Computed values

crystal	space group	experimental value	theory	result
W$_4$MnB$_5$	Cmcm, No. 63	-	DFT-r2SCAN	average volume per atom 10 A^3/atom
TiCr$_2$	P6/mmm, No. 191	-	DFT-r2SCAN	crystal density 5.39 g/cc; signed distance to the hull of all other phases (positive above) 303 meV/atom; cohesive energy (E$_{coh}$) 3.58 eV atom⁻¹; density of states at the Fermi level 1.11 per eV per atom
BeAlP$_2$	I$\bar{4}$2d, No. 122	-	DFT-r2SCAN	crystal density 2.29 g/cc; signed distance to the hull of all other phases (positive above) 241 meV/atom; cohesive energy (E$_{coh}$) 3.85 eV atom⁻¹; density of states at the Fermi level 0.43 per eV per atom
Rb$_2$TlLuF$_6$	P$\bar{1}$, No. 2	-	DFT-HSE06	net magnetization 0.0 Bohr magnetons per atom
SbF3	P63	SbF3 (Ama2): optical gap 4.3 eV (UV-vis-NIR absorption edge)	DFT-HSE06	calculated band-gap energy 5.8 eV
Y2RhSi2	C2/m	-	DFT-r2SCAN	net magnetization 0.1 Bohr magnetons per atom
Li$_4$MgN$_2$	R3m, No. 160	-	DFT-r2SCAN	average volume per atom 9 A^3/atom
Tl2Hg2CdSe4	C2/m	-	r²SCAN+rVV10	net magnetization 0.0 Bohr magnetons per atom
HgAu$_3$AsO$_4$	P1, No. 1	-	HSE06+D3	formation energy from the elements -0.3 eV atom⁻¹
TlOF	Pnma	-	DFT-r2SCAN	formation energy from the elements -1.4 eV atom⁻¹
ThNbN$_2$	R$\bar{3}$m, No. 166	-	DFT-r2SCAN	average volume per atom 13 A^3/atom
barium oxide (BaO)	P$\bar{6}$m2, No. 187	BaO (Fm-3m): cohesive energy 983 kJ/mol (298 K, standard enthalpy of atomisation); BaO (halite, Fm-3m): density 6.09 g/cm³ (calculated from molar volume)	DFT-r2SCAN	crystal density 6.20 g/cc; signed distance to the hull of all other phases (positive above) 116 meV/atom; cohesive energy (E$_{coh}$) 5.08 eV atom⁻¹